Calculated properties

cubic PtSbSc [F-43m], on the lattice of ScNiSb / r2SCAN / theoretical bandgap energy: 0.92 eV
HfS₂Se₆Sn₃, 2D sheet, +0.75% biaxial strain in its plane / PBE0@PBE / theoretical bandgap energy: 1.66 eV
GaN [P63/mmc], started as P63/mmc / PBE / mean atomic volume: 11.7 Å^3/atom; vs experimental value: GaN (P63mc): volume = 11.52 Å³/atom (diffraction)
tetragonal Al₂CaHfO₆ [I-42m] / HSE06@PBE / theoretical smallest direct gap: 4.990 eV
hexagonal molybdenum diboride (MoB₂) [P6₃/mmc], at 16 GPa / PBEsol / mean density of states in a window of roughly ±0.4 eV centred on EF: 0.267 states/eV per atom
tetragonal MgNaSb [P4/nmm] / revTPSS / mean atomic volume: 27.4 Å^3/atom; vs experimental value: volume = 27.57 Å³/atom (diffraction)
rhombohedral magnesium silicon nitride (MgSiN₂) [R3m], +3% biaxial strain in the (0001) plane / PBEsol / theoretical smallest direct gap: 1.160 eV; vs experimental value: MgSiN2 (Pna21): smallest direct gap = 6.35 eV (film, optical transmittance)
monoclinic Se₄V₃ [C2/m] / PBE+rVV10L / mean density of states in a window of roughly ±0.2 eV centred on EF: 0.498 states/eV per atom / spin polarization around the Fermi energy: 12.88 % / largest on-site spin moment: 1.702 Bohr magnetons
orthorhombic lithium orthotitanate (Li₄TiO₄) [Cmcm], -0.5% uniaxial strain along [001] / GLLB-SC (remark: doubtful) / directional harmonic mean hole mass ⟨1/mh*⟩⁻¹: 2.486 m_0
CuAu-ordered Ga2PAs [P-4m2] / AM05 / theoretical smallest direct gap: 1.050 eV; vs experimental value: GaP0.5As0.5 (alloy, F-43m): smallest direct gap = 2.04 eV (polycrystal, 1e+17 carriers per cm³, 300 K, electroreflectance)
orthorhombic Br₅Cs₂Cu₂I [Fmm2], on the lattice of Cs2Au2Br5I / PBEsol / theoretical bandgap energy: 0.48 eV
tetragonal ordered Al₀.₅Ga₀.₅P [P-4m2] / PBE / lowest optical-branch frequency at the BZ center (negative for an imaginary mode): 122.8 cm^-1
AlIn2GaO6 [R3] / MACE-MPA-0 (machine-learned potential) / VRH shear modulus G: 79.50 GPa / VRH-averaged elastic modulus E: 207.9 GPa / c11: 314.4 GPa / c12: 152.3 GPa / c13: 109.7 GPa / c33: 262.9 GPa
monoclinic HfPtSe₄ [P2/m], -0.8% biaxial strain in the (100) plane / MACE-MPA-0+D3(BJ) (machine-learned potential) / mean atomic volume: 22.6 Å^3/atom
CsCuH2O2 [C2] / PBEsol (remark: doubtful) / directional harmonic mean hole mass ⟨1/mh*⟩⁻¹: 6.079 m_0
3R-MoSSe [R3m], -1% biaxial strain in the (0001) plane / PBE+D3(BJ) / perpendicular strain ε⊥ along the (0001) normal: 0.577 %
orthorhombic AuBrClIn [Amm2] / rev-vdW-DF2 / unit-cell edge length a: 3.564 Å / unit-cell edge length b: 5.499 Å / length of lattice vector c: 10.20 Å / crystal density: 7.094 g/cc / mean NN distance: 2.512 Å
tetragonal Br₃Cl₃Cs₂Pb₂ [P-4m2] / PET-OMAD-S (machine-learned potential) / mean atomic volume: 38.0 Å^3/atom
trigonal Bi₃Ga₂In [P3m1], +1.6% biaxial strain in the (0001) plane, other dimensions held / r2SCAN / mean density of states in a window of roughly ±0.2 eV centred on EF: 0.084 states/eV per atom
rhombohedral LiNaO₆Ta₂ [R3], -2% biaxial strain in the (10-10) plane / SevenNet-l3i5 (machine-learned potential) / strain-induced change in total energy: 7.008 meV/atom / average in-plane normal stress (+ tensile, − compressive): -4.908 GPa
trigonal Hf₃Se₈Te₂V₂ [P3m1] / PBE+D3(BJ) / mean atomic volume: 22.8 Å^3/atom
AlGaB4N6 [Pm], -1% biaxial strain in the (001) plane / CHGNet 0.3.0 (machine-learned potential) / strain-induced change in total energy: 2.328 meV/atom / average in-plane normal stress (+ tensile, − compressive): -5.236 GPa
B20 RuGe [P213] / PET-MAD-S 1.6 (machine-learned potential) / isotropic aggregate VP: 4.898 km/s / polycrystalline transverse sound velocity: 2.580 km/s / Debye temperature from elastic constants: 352.7 K
monoclinic ordered In₀.₅Ga₀.₅N [Cm], -1.2% biaxial strain in the (010) plane / PET-OMAD-S (machine-learned potential) / strain-induced change in total energy: 3.471 meV/atom / average in-plane normal stress (+ tensile, − compressive): -3.466 GPa
CdTiSi2O7 [C2] / PBE / crystal density: 4.208 g/cc / mean NN distance: 1.718 Å / unit-cell edge length a: 6.783 Å / unit-cell edge length b: 8.360 Å / length of lattice vector c: 4.681 Å / β (conventional cell): 102.4 deg
ordered ReS₀.₅Se₁.₅, 2D sheet, on the lattice of W2SSe3 / PBEsol / mean density of states in a window of roughly ±0.2 eV centred on EF: 0.347 states/eV per atom
rhombohedral ordered Sc₀.₈₇₅In₀.₁₂₅N [R-3m], +2.25% shear strain between [0001] and [1-100] / PBE / strain-induced change in total energy: 2.268 meV/atom / τ: 2.757 GPa
InGaAsSb [Pmm2], -1.2% biaxial strain in the (100) plane / PBEsol / mean atomic volume: 28.0 Å^3/atom
beta-germanium nitride / r2SCAN+D3(BJ) / average electron effective mass: 0.26 m_0
orthorhombic Ga₃PSb₂ [Imm2] / PBEsol / VRH shear modulus G: 36.67 GPa / VRH-averaged elastic modulus E: 91.52 GPa / isotropic Poisson ratio (VRH): 0.248 / Vickers hardness HV from an empirical formula: 5.537 GPa / isotropic aggregate VP: 4.557 km/s / polycrystalline transverse sound velocity: 2.638 km/s
zincblende zinc sulfide [F-43m] / r2SCAN (remark: without LO-TO splitting) / highest-frequency Γ mode without LO–TO splitting: 276 cm^-1; vs experimental value: highest zone-centre phonon = 277.5 cm⁻¹ (16 K, Raman scattering)
orthorhombic NbO₄W [Cmmm], +2% biaxial strain in the (001) plane / PBE (remark: without LO-TO splitting) / highest-frequency Γ mode without LO–TO splitting: 615 cm^-1